DFT results

With PBEsol, we obtain for RbEuO₂ (#166) a mean atomic volume of 18 Å^3/atom. When it is measured, the volume is 17.98 Å³/atom (diffraction).